Computed values

- AgCu2Au (space group P3m1), +1.2% biaxial strain in the (10-10) plane: GGA-PBEsol DOS within ~0.2 eV of EF 0.297 states/eV per atom, mean Fermi speed 11.06 10⁵ m/s
- MnNbP2 (space group P-3m1): vdW-DF-cx DOS within ~0.2 eV of EF 0.582 states/eV per atom, mean Fermi speed 2.996 10⁵ m/s, spin polarization ratio near the Fermi energy -10.16 %, maximum spin magnetic moment on a single atom 1.957 Bohr magnetons
- Ni₂PtCoSi₄ (space group Pm), +1.2% equibiaxial strain in (001): r²SCAN DOS within ~0.2 eV of EF 0.270 states/eV per atom, E_strain 3.798 meV per atom, average in-plane stress (tensile positive) 3.922 GPa
- Hf3W3Sb2 (space group R32): r²SCAN DOS within ~0.2 eV of EF 0.394 states/eV per atom
- SnAuNd (space group P6₃mc): GGA-PBEsol DOS within ~0.2 eV of EF 2.109 states/eV per atom, spin polarization ratio near the Fermi energy 87.67 %, maximum spin magnetic moment on a single atom 3.061 Bohr magnetons
- FeNi (space group C2/m): vdW-DF-C09 DOS within ~0.2 eV of EF 0.878 states/eV per atom, mean Fermi speed 3.017 10⁵ m/s, spin polarization ratio near the Fermi energy -61.68 %, maximum spin magnetic moment on a single atom 2.590 Bohr magnetons; vs expt.: FeNi (alloy, Fm-3m): ordered moment = 2.6 μB (for Fe, neutron diffuse scattering)
- ordered LaTa₀.₅Nb₀.₅N₂ (space group P6̄m2): GGA-PBEsol DOS within ~0.2 eV of EF 0.148 states/eV per atom
- cubic CoCaO₃: GGA-PBEsol DOS within ~0.2 eV of EF 0.669 states/eV per atom, spin polarization ratio near the Fermi energy -76.58 %, maximum spin magnetic moment on a single atom 1.770 Bohr magnetons
- HfN (space group P6₃/mmc): LDA DOS within ~0.2 eV of EF 0.368 states/eV per atom, mean Fermi speed 4.973 10⁵ m/s, energy relative to the rock-salt phase 381.2 meV per atom
- TiSi (space group Cmmm), -2.4% uniaxial strain parallel to [001]: LDA (VWN) DOS within ~0.2 eV of EF 0.622 states/eV per atom
- NbVO₄ (space group Cmmm), -4.5% uniaxial strain parallel to [100]: r²SCAN DOS within ~0.2 eV of EF 0.329 states/eV per atom, spin polarization ratio near the Fermi energy 87.70 %, maximum spin magnetic moment on a single atom 1.395 Bohr magnetons
- VN (space group P6₃/mmc): revPBE DOS within ~0.2 eV of EF 0.462 states/eV per atom, mean Fermi speed 2.757 10⁵ m/s